Calculated properties

Ca3P2S8 in P-3m1
functional: r²SCAN
gap slope with pressure: -73.4 meV/GPa
calculated gap slope with log volume: 3.16 eV
calculated least direct gap slope with log volume: 3.15 eV
hydrostatic bulk modulus: 43.1 GPa

C18H14MnN8O4 in P-1
functional: r2SCAN+rVV10
gap slope with pressure: -222 meV/GPa
calculated gap slope with log volume: 2.36 eV
calculated least direct gap slope with log volume: 2.44 eV
log moment slope with log volume: -0.05
hydrostatic bulk modulus: 10.6 GPa

Ba2V2OSe2F2 in I4/mmm
functional: r²SCAN
gap slope with pressure: -27.2 meV/GPa
calculated gap slope with log volume: 1.85 eV
calculated least direct gap slope with log volume: -0.16 eV
log moment slope with log volume: 0.19
hydrostatic bulk modulus: 68.0 GPa

Cu₂MnSnTeSe₃ in Cm, monoclinic
functional: r2SCAN+rVV10
gap slope with pressure: 30.4 meV/GPa
calculated gap slope with log volume: -1.82 eV
calculated least direct gap slope with log volume: -1.82 eV
log moment slope with log volume: 0.12
hydrostatic bulk modulus: 59.9 GPa

Fr₂KNbTe₄ in I4̄2m, tetragonal
functional: r2SCAN+rVV10
gap slope with pressure: -56.5 meV/GPa
calculated gap slope with log volume: 0.75 eV
calculated least direct gap slope with log volume: 0.75 eV
hydrostatic bulk modulus: 13.3 GPa

Ba₂OsO₆ in Fm3̄m, cubic
functional: r²SCAN
gap slope with pressure: -2.9 meV/GPa
calculated gap slope with log volume: 0.19 eV
calculated least direct gap slope with log volume: 0.14 eV
hydrostatic bulk modulus: 64.0 GPa

Ba₂CaAs₂ in P2₁/c, monoclinic
functional: r2SCAN+rVV10
gap slope with pressure: -4.1 meV/GPa
calculated gap slope with log volume: 0.14 eV
calculated least direct gap slope with log volume: -0.12 eV
hydrostatic bulk modulus: 33.3 GPa

K₂ZnSiTe₄ in I4̄2m, tetragonal
functional: r2SCAN+rVV10
gap slope with pressure: -87.7 meV/GPa
calculated gap slope with log volume: 2.02 eV
calculated least direct gap slope with log volume: 1.35 eV
hydrostatic bulk modulus: 23.1 GPa

Ag2Ga2TeS3 in C2
functional: r²SCAN
gap slope with pressure: 56.4 meV/GPa
calculated gap slope with log volume: -3.32 eV
calculated least direct gap slope with log volume: -3.32 eV
hydrostatic bulk modulus: 58.9 GPa

apatite-type Ba₅(PO₄)₃F
functional: r²SCAN
gap slope with pressure: 75.9 meV/GPa
calculated gap slope with log volume: -5.35 eV
calculated least direct gap slope with log volume: -5.52 eV
hydrostatic bulk modulus: 70.5 GPa

K2IrCl5·H2O in Pnma
functional: r²SCAN
gap slope with pressure: -61.4 meV/GPa
calculated gap slope with log volume: 1.08 eV
calculated least direct gap slope with log volume: 1.09 eV
hydrostatic bulk modulus: 17.5 GPa

K6HgSe4 in P63mc
functional: r2SCAN+rVV10
gap slope with pressure: 4.8 meV/GPa
calculated gap slope with log volume: -0.10 eV
calculated least direct gap slope with log volume: -0.10 eV
hydrostatic bulk modulus: 20.1 GPa

PbSe₂ in Pnnm, orthorhombic
functional: r2SCAN+rVV10
gap slope with pressure: -206 meV/GPa
calculated gap slope with log volume: 7.08 eV
calculated least direct gap slope with log volume: 1.73 eV
hydrostatic bulk modulus: 34.3 GPa

GaNbO₄ in C2/m, monoclinic
functional: r²SCAN
gap slope with pressure: 8.5 meV/GPa
calculated gap slope with log volume: -1.60 eV
calculated least direct gap slope with log volume: -2.60 eV
hydrostatic bulk modulus: 188 GPa

ordered Ba₀.₅Sr₀.₅ZrO₃ in P4/mmm, tetragonal
functional: r²SCAN
gap slope with pressure: 15.2 meV/GPa
calculated gap slope with log volume: -2.50 eV
calculated least direct gap slope with log volume: -1.36 eV
hydrostatic bulk modulus: 164 GPa

AgCNH₂S₂ in I4̄2d, tetragonal
functional: r²SCAN
gap slope with pressure: -54.5 meV/GPa
calculated gap slope with log volume: 1.80 eV
calculated least direct gap slope with log volume: 1.15 eV
hydrostatic bulk modulus: 33.1 GPa

SrLa₂O₄ in Pnma, orthorhombic
functional: r²SCAN
gap slope with pressure: -35.6 meV/GPa
calculated gap slope with log volume: 2.79 eV
hydrostatic bulk modulus: 78.5 GPa

Ba₃Al₂Bi₄ in C2/c, monoclinic
functional: r2SCAN+rVV10
gap slope with pressure: -15.4 meV/GPa
calculated gap slope with log volume: 0.46 eV
hydrostatic bulk modulus: 29.8 GPa

LiBiO₃ in Pccn, orthorhombic
functional: r²SCAN
gap slope with pressure: 53.6 meV/GPa
calculated gap slope with log volume: -5.18 eV
calculated least direct gap slope with log volume: -5.18 eV
hydrostatic bulk modulus: 96.7 GPa

CuInS2 in Pna21
functional: r²SCAN
gap slope with pressure: 38.3 meV/GPa
calculated gap slope with log volume: -2.79 eV
calculated least direct gap slope with log volume: -2.79 eV
hydrostatic bulk modulus: 72.7 GPa
observed: CuInS2 (I-42d): bulk modulus = 75 GPa

K₂CuAs in Cmcm, orthorhombic
functional: r2SCAN+rVV10
gap slope with pressure: -11.6 meV/GPa
calculated gap slope with log volume: 0.29 eV
calculated least direct gap slope with log volume: 0.74 eV
hydrostatic bulk modulus: 25.0 GPa

AgInMoO₅ in C2/c, monoclinic
functional: r²SCAN
gap slope with pressure: -131 meV/GPa
calculated gap slope with log volume: 3.67 eV
calculated least direct gap slope with log volume: 4.25 eV
hydrostatic bulk modulus: 27.9 GPa

Cs₃(BH₄)(B₁₂H₁₂) in P23, cubic
functional: r²SCAN
gap slope with pressure: 284 meV/GPa
calculated gap slope with log volume: -3.28 eV
calculated least direct gap slope with log volume: -3.28 eV
hydrostatic bulk modulus: 11.5 GPa

C28H34N4O2 in P-1
functional: r2SCAN+rVV10
gap slope with pressure: -73.3 meV/GPa
calculated gap slope with log volume: 1.01 eV
calculated least direct gap slope with log volume: 0.63 eV
hydrostatic bulk modulus: 13.8 GPa

Cu₂SiS₃ in Fdd2, orthorhombic
functional: r²SCAN
gap slope with pressure: 58.6 meV/GPa
calculated gap slope with log volume: -5.17 eV
calculated least direct gap slope with log volume: -5.17 eV
hydrostatic bulk modulus: 88.3 GPa

In2Te5 in I4/m
functional: r2SCAN+rVV10
gap slope with pressure: -152 meV/GPa
calculated gap slope with log volume: 3.25 eV
calculated least direct gap slope with log volume: 2.58 eV
hydrostatic bulk modulus: 21.3 GPa

V₂MoO₈ in Cmm2, orthorhombic
functional: r2SCAN+rVV10
gap slope with pressure: -57.9 meV/GPa
calculated gap slope with log volume: 4.31 eV
calculated least direct gap slope with log volume: 2.57 eV
hydrostatic bulk modulus: 74.5 GPa

Lu₃TaO₇ in P1̄, triclinic
functional: r²SCAN
gap slope with pressure: -14.4 meV/GPa
calculated gap slope with log volume: 2.44 eV
calculated least direct gap slope with log volume: 2.32 eV
hydrostatic bulk modulus: 170 GPa

Li2Ga2GeS6 in Fdd2
functional: r²SCAN
gap slope with pressure: -17.3 meV/GPa
calculated gap slope with log volume: 0.57 eV
calculated least direct gap slope with log volume: -1.51 eV
hydrostatic bulk modulus: 32.9 GPa

C₁₈H₂₀O₈P₂Pb in C2, monoclinic
functional: r2SCAN+rVV10
gap slope with pressure: -105 meV/GPa
calculated gap slope with log volume: 2.02 eV
calculated least direct gap slope with log volume: 1.59 eV
hydrostatic bulk modulus: 19.2 GPa

SrMo₂O₄(AsO₄)₂ in P2₁/c, monoclinic
functional: r²SCAN
gap slope with pressure: 40.7 meV/GPa
calculated gap slope with log volume: -2.24 eV
calculated least direct gap slope with log volume: -1.43 eV
hydrostatic bulk modulus: 55.0 GPa

Zn₂VO₄ in Imma, orthorhombic
functional: r2SCAN+U
gap slope with pressure: -3.2 meV/GPa
calculated gap slope with log volume: 0.57 eV
calculated least direct gap slope with log volume: 0.48 eV
log moment slope with log volume: 0.35
hydrostatic bulk modulus: 182 GPa